{"formula": "CrVO3", "sg": "R32", "case": "+2% biaxial strain in the (0001) plane", "xc": "PBE+U", "magnetic moment per atom [μB per atom]": 0.0}
{"formula": "Zr3TiO8", "sg": "I-42m", "case": "-0.75% biaxial strain in the (001) plane", "xc": "PBE", "V/N [Å^3/atom]": 11}
{"formula": "Sn3SSe5", "sg": "P3m1, #156", "case": "-4.5% uniaxial strain along [0001], other dimensions held", "xc": "LDA", "remark": "doubtful: the gap is so narrow that the bands may be crossed or inverted", "calculated minimum direct energy gap [eV]": 0.409, "expt.": "unstrained Sn3SSe5 (alloy, P-3m1): optical gap = 1.41 eV (300 K, piezoreflectance)"}
{"formula": "Ti2GaAl", "sg": "P4/mmm", "case": "+3% uniaxial strain along [110]", "xc": "MACE-MPA-0 (machine-learned potential)", "total energy per atom referenced to zero strain [meV atom⁻¹]": 5.128, "σ_uniaxial (tensile > 0) [GPa]": 3.489}
{"formula": "LiZnP", "sg": "F-43m", "xc": "PBEsol", "lowest zone-center optical phonon frequency (negative if imaginary) [cm-1]": 236.0}
{"formula": "Cd2AsH", "sg": "P4/mmm, #123", "xc": "PBE", "lowest zone-center optical phonon frequency (negative if imaginary) [cm-1]": -57.99}
{"formula": "NbTa2C3", "sg": "P-62m, #189", "xc": "PET-OMat-S (machine-learned potential)", "ΔH_f [eV/atom]": -0.2}
{"formula": "CrLi2O3", "sg": "Cc, #9", "xc": "r2SCAN", "magnetic moment per atom [μB per atom]": 0.3}
{"formula": "Zr2Nb2C3N", "sg": "R-3m, #166", "xc": "PET-MAD-S 1.6 (machine-learned potential)", "single-crystal elastic constant C44 [GPa]": 169.2}
{"formula": "Ba3Si2", "sg": "P43212, #96", "xc": "PET-OMAD-S (machine-learned potential)", "single-crystal elastic constant C44 [GPa]": 20.61, "ν_VRH": 0.277, "speed of sound (longitudinal, polycrystalline) [km s⁻¹]": 3.315, "polycrystalline shear wave velocity [km s⁻¹]": 1.841, "elastic Debye temperature θ_D [K]": 192.4}
{"formula": "ZnCd2MgO4", "sg": "Pm, #6", "case": "-1.6% biaxial strain in the (100) plane", "xc": "PBEsol", "lattice constant a [angstrom]": 5.416, "length of lattice vector b [angstrom]": 3.353, "unit cell dimension c [angstrom]": 6.031, "mass density [g cm⁻³]": 5.738, "average nearest-neighbour interatomic distance [angstrom]": 2.014, "min. Cd–1NN distance [angstrom]": 2.171}
{"formula": "wurtzite AlN", "sg": "P63mc, #186", "case": "-0.75% uniaxial strain along [11-20]", "xc": "PBE", "total energy per atom referenced to zero strain [meV atom⁻¹]": 0.616, "σ_uniaxial (tensile > 0) [GPa]": -2.394}
{"formula": "Rh3NdC", "sg": "Pm-3m, #221", "case": "+1.5% biaxial strain in the (001) plane", "xc": "PBEsol", "V/N [Å^3/atom]": 15}
{"formula": "TiSrN2", "sg": "P4/nmm, #129", "xc": "revTPSS", "V/N [Å^3/atom]": 15}
{"formula": "WMoS4", "sg": "P-6m2", "case": "+2.25% biaxial strain in the (0001) plane, other dimensions held", "xc": "PET-OMat-S+D3(BJ) (machine-learned potential)", "lowest zone-center optical phonon frequency (negative if imaginary) [cm-1]": 22.91}
{"formula": "Sc4Se3Te3", "sg": "P2/m", "xc": "rev-vdW-DF2", "V/N [Å^3/atom]": 27}
{"formula": "CdZnMg4O6", "sg": "Pm, #6", "case": "-0.5% biaxial strain in the (001) plane", "xc": "PBEsol", "total energy per atom referenced to zero strain [meV atom⁻¹]": 0.523, "avg. in-plane stress (+ = tension) [GPa]": -1.702}
{"formula": "ZrPbO2Se", "sg": "P4/mmm, #123", "xc": "LDA", "calculated minimum direct energy gap [eV]": 0.857}
{"formula": "CaP2Cr2O8", "sg": "R-3", "xc": "r2SCAN", "magnetic moment per atom [μB per atom]": 0.6}
{"formula": "Mo4S5Se3", "sg": "Pm, #6", "case": "-0.8% biaxial strain in the (001) plane", "xc": "GFN1-xTB (tight binding)", "remark": "doubtful: it relaxed to a cell whose proportions differ from the given one's by over 8%", "total energy per atom referenced to zero strain [meV atom⁻¹]": 1.301, "avg. in-plane stress (+ = tension) [GPa]": -1.412}
{"formula": "TaSi3C4", "sg": "P3m1, #156", "xc": "PBEsol", "mean density of states in a window of roughly ±0.2 eV centred on E_F [states/eV per atom]": 0.357}
{"formula": "BiLiO3", "sg": "R-3c, #167", "case": "on the lattice of LiNbO3", "xc": "PBE", "remark": "doubtful", "hole effective mass m_h* harmonically averaged over directions [mₑ]": 0.837}
{"formula": "HfGeO4", "sg": "P-4m2", "case": "at 5 GPa", "xc": "HSE06@PBE", "calculated minimum direct energy gap [eV]": 2.752}
{"formula": "SnGe2SiO8", "sg": "C2/m, #12", "xc": "PBE+D3(BJ)", "calculated E_gap [eV]": 1.7}
{"formula": "WSTe", "sg": "P-3m1, #164", "xc": "vdW-DF", "V/N [Å^3/atom]": 24}
{"formula": "Zn2MgO3", "sg": "P3m1, #156", "case": "at 4 GPa", "xc": "HSE06@PBE", "calculated E_gap [eV]": 3.1, "expt.": "Zn2MgO3 (alloy, P63mc): band gap = 3.99 eV (film, optical transmission)"}
{"formula": "SrAl2SnO6", "sg": "R32", "xc": "PBEsol", "calculated minimum direct energy gap [eV]": 0.744}
{"formula": "Sb8Se3Te", "sg": "P3m1, #156", "case": "-3.6% biaxial strain in the (0001) plane, other dimensions held", "xc": "SCAN", "remark": "doubtful", "mean density of states in a window of roughly ±0.4 eV centred on E_F [states/eV per atom]": 0.381}
{"formula": "CrOI", "case": "sheet", "xc": "PBEsol", "remark": "not the ground state", "lowest zone-center optical phonon frequency (negative if imaginary) [cm-1]": 37.63}
{"formula": "MoSnS4", "sg": "Cm, #8", "case": "-0.8% uniaxial strain along [010]", "xc": "LDA", "V/N [Å^3/atom]": 19}
{"formula": "15R-SiC", "xc": "PBE", "calculated E_gap [eV]": 2.0, "expt.": "band gap = 2.95 eV (15R, 300 K, exciton energy gap, binding energy not added)"}
{"formula": "Sn2CuAu", "sg": "Imm2, #44", "case": "-3% biaxial strain in the (100) plane", "xc": "PBE", "V/N [Å^3/atom]": 21}